DFT results

VZr$_2$C (P6$_3$/mmc); DFT-PBEsol; mean atomic volume 16 Å^3/atom
NbPI (P$\bar{6}$m2), at 2 gigapascals; rev-vdW-DF2; mean atomic volume 22 Å^3/atom
AlNb$_4$C$_3$ (P6$_3$/mmc), at 2 gigapascals; DFT-PBE; mean atomic volume 13 Å^3/atom
Co$_3$Mo (P$\bar{6}$m2); DFT-PBE; mean atomic volume 12 Å^3/atom [experiment: Co3Mo (P63/mmc): volume = 11.69 Å³/atom (diffraction)]
pyrochlore-type In$_2$Si$_2$O$_7$; PBE+SOC; mean atomic volume 10 Å^3/atom [experiment: In2Si2O7 (C2/m): volume = 11.89 Å³/atom (300 K, diffraction)]
PbTiBa$_2$O$_6$ (Amm2), biaxial ε$_∥$ = +1.5%, (001) plane; SevenNet-0 (machine-learned potential); mean atomic volume 16 Å^3/atom
WNb$_2$CN$_2$ (P3m1); SevenNet-0 (machine-learned potential); mean atomic volume 11 Å^3/atom
Si$_2$CO$_6$ (C2), at 6 gigapascals; DFT (LDA); mean atomic volume 9 Å^3/atom
Ni$_9$NdMg$_2$ (R$\bar{3}$m); DFT-PBE; mean atomic volume 14 Å^3/atom
CdMg$_3$ (Pm$\bar{3}$m), [001] axis strained uniaxially by +2.4%; RPBE; mean atomic volume 23 Å^3/atom
In (Fm-3m); DFT (LDA); mean atomic volume 25 Å^3/atom [experiment: In (I4/mmm): volume = 26.14 Å³/atom (diffraction)]
GeSiO$_4$ (P2$_1$), [100] axis strained uniaxially by -3%; DFT-PBEsol; mean atomic volume 14 Å^3/atom